DFT results

1. Ba3ZrTi2O9 in Pmm2, +1% uniaxial strain along [001]: HSE06 hybrid DFT calculated smallest direct gap 4.092 eV
2. CaAl₂S₄ (calcium thioaluminate), atomically thin sheet: SCAN calculated smallest direct gap 2.334 eV
3. cubic Ca₃AsSb in Pm3̄m: r2SCAN meta-GGA calculated smallest direct gap 1.000 eV
4. hexagonal boron nitride, -1.5% (0001) biaxial strain, out-of-plane dimension fixed: HSE06@PBE calculated smallest direct gap 4.982 eV [observed: BN (hexagonal (layered), P63/mmc): smallest direct gap = 6.42 eV (film, 300 K, photocurrent excitation spectroscopy)]